Calculated properties

HSE06 hybrid DFT predicts that orthorhombic Ni₅Co₇ (space group Pmm2) (uniaxial strain ε = +3% along [001]) has a calculated band gap Eg of 0.00 eV.

DD-PBE0 gives orthorhombic HgCd₃S₄ (space group Amm2) ((010) biaxial strain, ε∥ = +1.5%, ε⊥ = 0) an E_onset (α = 10 μm⁻¹) of 2.802 eV, a spectral reflectance at 589 nm of 18.65 %, an optical constant n at 589 nm of 2.457, an optical extinction coefficient at a wavelength of 589 nm of 0.361, an optical constant n at 193 nm of 2.003 and an optical extinction coefficient at a wavelength of 193 nm of 1.265.

r²SCAN+rVV10 gives trigonal Sn₄Ru (space group P3₁21) an average DOS within approximately ±0.4 eV of the Fermi level of 0.430 states/eV per atom.

r2SCAN meta-GGA predicts that rhombohedral SnMg₄S₂Se₃ (space group R3̄m) has an electron effective mass m* of 0.39 m_e.

MS1 predicts that rhombohedral InNa₃Cl₆ (space group R3) (external pressure of 1 GPa) has a calculated minimum direct band gap of 4.542 eV.

r²SCAN+rVV10 predicts that trigonal Sn₃Hf₂S₆Se₄ (space group P3m1) (external pressure of 2 GPa) has an orientationally averaged effective hole mass (harmonic average) of 0.338 m_e.

rev-vdW-DF2 gives hexagonal GeSSe (space group P6₃mc) an elastic tensor component C44 of 12.19 GPa and a νH of 0.272.

DFT (PBEsol) gives tetragonal Li₂BaGeS₄ (space group P4̄2c) a heat of formation of -1.09 eV per atom.

N12 predicts that orthorhombic C₂N₂S₂Se (space group Pnma) (external pressure of 0.5 GPa) has an orientationally averaged effective hole mass (harmonic average) of 2.379 m_e.

HSE06 hybrid DFT predicts that tetragonal BiZrEr (space group P4/nmm) has a calculated band gap Eg of 0.00 eV.

r2SCAN meta-GGA predicts that trigonal PtRh₂Mg₆ (space group P3̄m1) (+2% (0001) biaxial strain) (remark: doubtful: two programs disagree under PBEsol) has an optical constant n at 193 nm of 0.936.

mTASK gives chalcopyrite CdSiP₂ an electron effective mass m* of 0.35 m_e.

vdW-DF3-opt1 predicts that CoNiAgAl3 (space group I4/mmm) has an average DOS within approximately ±0.4 eV of the Fermi level of 0.487 states/eV per atom.

MACE-MPA-0 (machine-learned potential) gives monoclinic WMg₃N₄ (space group C2/m) a bulk modulus of 79 GPa.

PET-OMat-S (machine-learned potential) predicts that hexagonal GaFe₂C (space group P6̄m2) (-3% (101̄0) biaxial strain) has a mean atomic volume of 10.4 Å³/atom.

DFT-LDA predicts that trigonal Mg₃Se₂Te (space group P3m1) has a mean atomic volume of 28.0 Å³/atom.

GW (G0W0 from r²SCAN) predicts that monoclinic Bi₆S₂Te₇ (space group C2/m) (-3% (100) biaxial strain) has a calculated minimum direct band gap of 0.951 eV.

PBEsol+DMFT gives tetragonal Pb₂Co₂Ir₂FeMn (space group P4̄m2) a largest long-lived d-shell local moment in the paramagnetic state of 3.897 Bohr magnetons and a maximum equal-time d-shell moment of 4.002 Bohr magnetons.

HSEsol gives Co2AgCu (space group I-4m2) a calculated band gap Eg of 0.00 eV.

PBEsol+DMFT predicts that rhombohedral Pd₃Co₂Fe₂ (space group R3m) ((0001) biaxial strain, ε∥ = +2.4%, ε⊥ = 0) has a calculated band gap Eg of 0.00 eV.

r2SCAN meta-GGA gives tetragonal Cu₃Zr₄ (space group I4/mmm) (with the lattice vectors of Ti₄Cu₃) a mean nearest-neighbour (NN) spacing of 2.576 angstrom and an average first-shell bond length around the Zr site of 2.879 angstrom.

LDA (VWN) predicts that hexagonal NiRu₉ (space group P6̄m2) (-3.6% (0001) biaxial strain) (remark: doubtful: the k-mesh, or the interpolation on it, may be too coarse) has an average DOS within approximately ±0.2 eV of the Fermi level of 0.880 states/eV per atom.

DFT (PBEsol) predicts that orthorhombic HfGe₂ (space group Cmcm) (uniaxial strain ε = -1.5% along [100]) has a mean atomic volume of 17.4 Å³/atom. Experimentally, unstrained HfGe2 (Cmcm) has a volume of 18.03 Å³/atom (diffraction).

PET-OMat-S (machine-learned potential) gives orthorhombic MnWV₆ (space group Cmmm) (remark: without LO-TO splitting) an ω_max(Γ) of 306 cm⁻¹.